orthorhombic Cd2Hg3S3Se2 (Imm2, No. 44); r2SCAN; lattice constant a 4.257 Å; lattice constant b 4.260 Å; lattice constant c 29.91 Å; density 6.615 g/cm³; mean distance to the nearest neighbour 2.581 Å; shortest distance from Hg to its first shell of neighbours 2.572 Å
triclinic Zn6S2TeSe3 (P1, No. 1), -1.5% [001] uniaxial strain; r2SCAN; lattice constant a 6.936 Å; lattice constant b 6.923 Å; lattice constant c 6.813 Å; density 5.080 g/cm³; mean distance to the nearest neighbour 2.388 Å; shortest distance from Te to its first shell of neighbours 2.591 Å
triclinic Bi3AsO4F4 (P1, No. 1); r2SCAN+D3(BJ) (remark: doubtful: two programs disagree under rVV10); lattice constant a 5.509 Å
orthorhombic TaPd2 (Immm, No. 71); r2SCAN; lattice constant a 2.876 Å; lattice constant b 3.839 Å; lattice constant c 8.443 Å; density 14.03 g/cm³; mean distance to the nearest neighbour 2.774 Å [experimental value: a = 2.896, b = 3.79, c = 8.397 Å (diffraction, on the paper's own axes)]
Fe6ZnGe (P4/mmm), -1.6% biaxial strain in the (001) plane; r2SCAN; lattice constant a 3.583 Å; lattice constant c 7.428 Å; density 8.240 g/cm³; mean distance to the nearest neighbour 2.533 Å; shortest distance from Ge to its first shell of neighbours 2.533 Å; longest distance from Ge to its first shell of neighbours 2.579 Å
AgCu2PS4 (I-42m); HSE06; lattice constant a 5.548 Å; lattice constant c 9.785 Å; density 4.346 g/cm³; mean distance to the nearest neighbour 2.194 Å
CsAcSe2 (P63/mmc), -0.8% biaxial strain in the (11-20) plane; r2SCAN; lattice constant a 4.600 Å; lattice constant c 16.71 Å; density 5.579 g/cm³; mean distance to the nearest neighbour 3.264 Å; shortest distance from Cs to its first shell of neighbours 3.664 Å; longest distance from Cs to its first shell of neighbours 3.671 Å
cubic RuZn6 (Fm-3m, No. 225); r2SCAN; lattice constant a 7.469 Å; density 7.864 g/cm³; mean distance to the nearest neighbour 2.641 Å
rhombohedral WTe3Se8 (R-3m, No. 166), external pressure of 3 GPa; r2SCAN+rVV10; lattice constant a 7.779 Å; lattice constant c 17.25 Å; density 6.604 g/cm³; mean distance to the nearest neighbour 2.628 Å; shortest distance from Te to its first shell of neighbours 2.781 Å; longest distance from Te to its first shell of neighbours 2.782 Å
trigonal Al2PSb (P3m1, No. 156), +1.5% [11-20] uniaxial strain; r2SCAN; lattice constant a 4.102 Å; lattice constant c 6.774 Å; density 3.443 g/cm³; mean distance to the nearest neighbour 2.455 Å; shortest distance from P to its first shell of neighbours 2.381 Å; longest distance from P to its first shell of neighbours 2.481 Å
orthorhombic AlB3AsSb3 (Pmm2, No. 25); HSE06; lattice constant a 3.767 Å; lattice constant b 7.546 Å; lattice constant c 5.410 Å; density 5.395 g/cm³; mean distance to the nearest neighbour 2.231 Å
orthorhombic GaAl3N3P (Amm2, No. 38); PBEsol; lattice constant a 3.294 Å; lattice constant b 6.708 Å; lattice constant c 9.232 Å; density 3.642 g/cm³; mean distance to the nearest neighbour 1.984 Å
L12 ZrRh3 (Pm-3m, No. 221); r2SCAN; lattice constant a 3.929 Å; density 10.95 g/cm³; mean distance to the nearest neighbour 2.778 Å; shortest distance from Zr to its first shell of neighbours 2.778 Å; longest distance from Zr to its first shell of neighbours 2.778 Å [experimental value: a = 3.887 Å (Cu3Au-type, rhodium-rich end of homogeneity range)]
trigonal In5AlP4Sb2 (P3m1, No. 156); r2SCAN; lattice constant a 4.270 Å; lattice constant c 21.08 Å; density 4.831 g/cm³; mean distance to the nearest neighbour 2.571 Å
rhombohedral MgCN2 (R-3m, No. 166), external pressure of 4 GPa; r2SCAN; lattice constant a 3.201 Å; lattice constant c 14.07 Å; density 2.566 g/cm³; mean distance to the nearest neighbour 1.457 Å; shortest distance from N to its first shell of neighbours 1.222 Å; longest distance from N to its first shell of neighbours 1.222 Å [experimental value: MgCN2 (R-3m) at ambient pressure: a = 3.273, c = 14.128 Å (powder X-ray diffraction)]
monoclinic Sr3Ca3CoCu2Al3 (Cm, No. 8), external pressure of 1 GPa; r2SCAN; lattice constant a 7.399 Å; lattice constant b 12.75 Å; lattice constant c 7.927 Å; density 3.031 g/cm³; mean distance to the nearest neighbour 2.783 Å; shortest distance from Sr to its first shell of neighbours 3.234 Å
AlBiSe (P21/m), -1.2% uniaxial strain along [010]; r2SCAN+D3(BJ); lattice constant a 6.270 Å; lattice constant b 3.932 Å; lattice constant c 7.514 Å; density 5.865 g/cm³; mean distance to the nearest neighbour 2.542 Å; shortest distance from Se to its first shell of neighbours 2.453 Å
Ca2PtGaO6 (R-3); r2SCAN; lattice constant a 5.488 Å; lattice constant c 12.97 Å; density 6.493 g/cm³; mean distance to the nearest neighbour 2.029 Å; shortest distance from Ga to its first shell of neighbours 1.962 Å; longest distance from Ga to its first shell of neighbours 1.962 Å
monoclinic RbKAgAs (P2_1/m, No. 11); r2SCAN; lattice constant a 6.352 Å; lattice constant b 6.092 Å; lattice constant c 6.690 Å; density 4.068 g/cm³; mean distance to the nearest neighbour 3.002 Å; β of the conventional cell 104.3 °
Sn2Ge4SiC (Fmm2), +0.8% uniaxial strain along [001]; r2SCAN; lattice constant a 7.850 Å; lattice constant b 7.944 Å; lattice constant c 11.28 Å; density 5.364 g/cm³; mean distance to the nearest neighbour 2.261 Å; shortest distance from C to its first shell of neighbours 2.065 Å
ZnAl2Te4 (P-42m); r2SCAN; lattice constant a 5.944 Å; lattice constant c 6.100 Å; density 4.852 g/cm³; mean distance to the nearest neighbour 2.647 Å; shortest distance from Zn to another atom 2.660 Å [experimental value: ZnAl2Te4 (phase not stated): density = 4.95 g/cm³ (defect chalcopyrite structure uncertain)]
monoclinic Cd4Hg2Se2TeS3 (C2, No. 5), external pressure of 6 GPa; HSE06; lattice constant a 5.933 Å; lattice constant b 17.60 Å; lattice constant c 5.920 Å; density 6.622 g/cm³; mean distance to the nearest neighbour 2.517 Å; shortest distance from Cd to its first shell of neighbours 2.478 Å
trigonal BaCa2Br6 (P-31m, No. 162), +2.4% [0001] uniaxial strain; HSE06; lattice constant a 7.416 Å; lattice constant c 7.137 Å; density 3.404 g/cm³; mean distance to the nearest neighbour 2.945 Å; shortest distance from Br to its first shell of neighbours 2.906 Å; longest distance from Br to its first shell of neighbours 3.264 Å
rhombohedral MgSnTe2 (R-3m, No. 166), external pressure of 1 GPa; r2SCAN; lattice constant a 4.333 Å; lattice constant c 42.64 Å; density 5.723 g/cm³; mean distance to the nearest neighbour 3.041 Å; shortest distance from Te to its first shell of neighbours 2.982 Å; longest distance from Te to its first shell of neighbours 3.160 Å